* GaInIrNiAc (P4/nmm, tetragonal): DFT-r2SCAN volume 20.3 Å³/atom
* Bi16Y16H (P-4m2, tetragonal), NSP calculation: DFT-r2SCAN volume 30.6 Å³/atom
* Mn2Co5Ir13 (R3m): DFT-r2SCAN volume 13.4 Å³/atom
* MoTaTi2Zr4Se16 (C2/m, monoclinic): r2SCAN+rVV10 volume 24.0 Å³/atom
* Ga2In3As5 (R3m, rhombohedral): r2SCAN+rVV10 volume 25.9 Å³/atom
* GeS2 (P42/nmc, tetragonal): r2SCAN+rVV10 volume 22.2 Å³/atom [measured: GeS2 (I-42d): volume = 22.88 Å³/atom (diffraction)]
* PbCaO3 (Pnma, orthorhombic): DFT-HSE06 volume 13.5 Å³/atom
* LaHf2N3 (P63/mmc): DFT-r2SCAN volume 13.6 Å³/atom
* Mg2Cu8GdNaSi4Te4Se12 (Pm, monoclinic): DFT-r2SCAN volume 23.5 Å³/atom
* CsAgTeSe2 (C2/m): r2SCAN+rVV10 volume 31.5 Å³/atom
* VCo3Pb2F12 (R3, rhombohedral): DFT-HSE06 volume 14.8 Å³/atom
* Al3InTe6 (P31, trigonal): DFT-r2SCAN volume 33.9 Å³/atom
* Pb8LiK7O12 (R3, rhombohedral): DFT-r2SCAN volume 20.7 Å³/atom
* Pd3SrSe4 (Pm-3n, cubic): DFT-r2SCAN volume 22.1 Å³/atom
* CuSe2O5 (C2/c, monoclinic): r2SCAN+U+rVV10 volume 13.5 Å³/atom [measured: volume = 13.97 Å³/atom (292 K, diffraction)]
* In5SbAs4 (I-4): DFT-HSE06 volume 29.7 Å³/atom